First-principles data

We ran r2SCAN+rVV10 on AgTaS₂ (P6₃/mmc, No. 194) and found that its bulk modulus is 108 GPa.
When Ag₂Pd₁₄Te₉ (I4/m, No. 87) is calculated with r2SCAN, the bulk modulus is 104 GPa.
When calcium nitride chloride (R3̄m, No. 166) is calculated with r2SCAN, the bulk modulus is 65 GPa.
When ZrTiN₂ (R3̄m, No. 166) is calculated with r2SCAN, the bulk modulus is 270 GPa.
We ran r2SCAN on Sc₃Zn₃N (Fd3̄m, No. 227) and found that its bulk modulus is 112 GPa.
When MgCd₂Te₃ (Imm2, No. 44) is calculated with r2SCAN, the bulk modulus is 39 GPa.
When Ho₂Co₁₂Si₇ (P6̄, No. 174) is calculated with r2SCAN, the bulk modulus is 178 GPa.
We ran r2SCAN+rVV10 on W₃MoSe₈ (P6̄m2, No. 187) and found that its bulk modulus is 52 GPa.
We ran r2SCAN on kagome Fe₃Sn₂ and found that its bulk modulus is 81 GPa.
We ran r2SCAN+rVV10 on AlSiO₃ (P3̄1m, No. 162) and found that its bulk modulus is 170 GPa.
We ran r2SCAN on TiAlGe (I41/amd) and found that its bulk modulus is 119 GPa.
We ran r2SCAN on TlCa2IrO6 (C2/m) and found that its bulk modulus is 129 GPa.
We ran r2SCAN+rVV10 on sillenite-type Bi₁₂TiO₂₀ and found that its bulk modulus is 67 GPa.
We ran r2SCAN on AgHf₄N₃ (R3̄m, No. 166) and found that its bulk modulus is 198 GPa.
We ran r2SCAN+rVV10 on Li3AlH6 (R-3) and found that its bulk modulus is 38 GPa. As measured, Li3AlH6 (R-3) has a bulk modulus of 32 GPa (powder, synchrotron X-ray diffraction in a diamond anvil cell).
When Mg₃Se₂S (Cc, No. 9) is calculated with r2SCAN, the bulk modulus is 53 GPa.